Calculated properties

- orthorhombic Ir₅Rh₄ (space group Immm, No. 71), (001) surface plane, 11.4 Å thick layer: PBEsol work function 5.58 eV
- Nb4AsP3 (space group Pc), neutral As vacancy, 32-atom cell, from the pure elements: PBEsol E_f 3.85 eV
- zinc-blende indium(III) phosphide (space group F4̄3m, No. 216), iridium substituting for indium, substituted fraction x = 1/16: WC (remark: doubtful: it includes the strain energy of another functional's geometry) ΔE_sub 1.53 eV
- monoclinic LaZnAl (space group C2/m, No. 12), neutral zinc on the aluminum site, 24 atoms/cell: PBEsol density of states N(E) averaged over approximately E_F ± 0.4 eV 0.600 states/eV per atom
- Cs3H2F (space group P-3m1), neutral Cs vacancy (next to 3 F and 3 H), 24-atom cell, from the pure elements: PET-OMat-S (machine-learned potential) E_f 2.19 eV
- orthorhombic Sr₂Au₂Bi (space group Cmmm, No. 65): HSE06 (remark: doubtful: it includes the strain energy of another functional's geometry) ΔE_f -0.81 eV atom⁻¹
- orthorhombic lanthanum orthoferrite, zirconium substituting for lanthanum, substituted fraction x = 1/8: r2SCAN lattice constant a 5.630 Å, unit cell dimension b 7.852 Å, c-axis lattice parameter 5.511 Å, ⟨d⟩ from the doped site to its 12 NNs 2.618 Å, relative change in volume per atom -0.914 %
- Sr2CaAg6 (space group P6/mmm): PBEsol frequency of the lowest Γ-point optical mode (negative values denote imaginary frequencies) 47.49 cm^-1
- tetragonal CoNi₂ (space group I4₁/amd, No. 141): r2SCAN ΔE_f -0.01 eV atom⁻¹
- monoclinic Rb₂PdHg₂Cl₈ (space group C2/m, No. 12), neutral mercury on the rubidium site, 26 atoms/cell: r2SCAN net magnetic moment of the simulation cell (spin only) 1 Bohr magnetons, largest local spin magnetic moment μ_spin 0.458 Bohr magnetons
- In7P5Sb2 (space group P1), Cd substituting for In (site 1 of 7), 1 in 14: r2SCAN lattice constant a 4.255 Å, unit cell dimension b 7.416 Å, c-axis lattice parameter 13.08 Å, ⟨d⟩ from the doped site to its 4 NNs 2.673 Å, relative change in volume per atom -0.354 %
- PdBiAs (space group P213), (001) surface, 9.5 Å film: HSE06 calculated energy gap 0.00 eV
- tetragonal FePtNi₂ (space group I4̄m2, No. 119), (100) surface plane, 5.4 Å thick layer: PBEsol density of states N(E) averaged over approximately E_F ± 0.2 eV 1.191 states/eV per atom, DOS spin polarization near E_F -64.46 %, largest local spin magnetic moment μ_spin 3.165 Bohr magnetons
- monoclinic HfTaWSn (space group Pm, No. 6): mBEEF (remark: doubtful: it includes the strain energy of another functional's geometry) enthalpy of mixing ΔH_mix from the P21/m end members HfW₂Sn and HfTa₂Sn -36.90 meV per atom
- CaMg6Zn6 (space group P6/mmm), (10-11) surface, 4.2 Å film: PET-OMAD-S (machine-learned potential) γ_surf 0.88 J m⁻²
- trigonal Nb₂CSe₂ (space group P3̄m1, No. 164), freestanding sheet, 1 ML: LDA density of states N(E) averaged over approximately E_F ± 0.2 eV 0.194 states/eV per atom
- Ba2YS3 (space group P-3m1), (11-20) surface, 12.5 Å film: HISS calculated energy gap 0.00 eV
- CaB2GeO6 (space group R-3), Pb substituting for Ge, 1 in 4: r2SCAN+rVV10 ΔE_sub 3.14 eV
- orthorhombic Ca₃Zn₄ (space group Immm, No. 71): HSE06 calculated energy gap 0.00 eV
- monoclinic bismuth phosphide (space group P2/m, No. 10), neutral bismuth vacancy, supercell size: 32 atoms, chemical potential limit: Bi-rich: rMS-RPBEl (remark: doubtful: it includes the strain energy of another functional's geometry) E_f 1.34 eV
- orthorhombic zirconium oxide (space group Pca2₁, No. 29), hafnium substituting for zirconium, substituted fraction x = 1/8: LAK calculated max. energy gap near E_F 4.510 eV, calculated electronic gap between occupied and empty levels 4.510 eV; vs measured: undoped ZrO2 (P21/c): band gap = 5.5 eV
- Ta4Cr3 (space group Cmmm), W substituting for Ta (15-fold site), 1 in 16: PBEsol ΔE_sub 0.36 eV
- triclinic Lu₃InS₂O₄ (space group P1, No. 1): r2SCAN atomic volume 17.1 Å3/atom
- rhombohedral Sr₂BiSbO₆ (space group R3, No. 146): r2SCAN elastic constant C44 49.21 GPa, highest zone-center phonon frequency of the computed cell 670.5 cm^-1, isotropic Poisson ratio (VRH) 0.328, aggregate compressional wave velocity V_P 4.986 km s⁻¹, polycrystalline transverse sound velocity 2.522 km s⁻¹, θ_D^el 336.7 K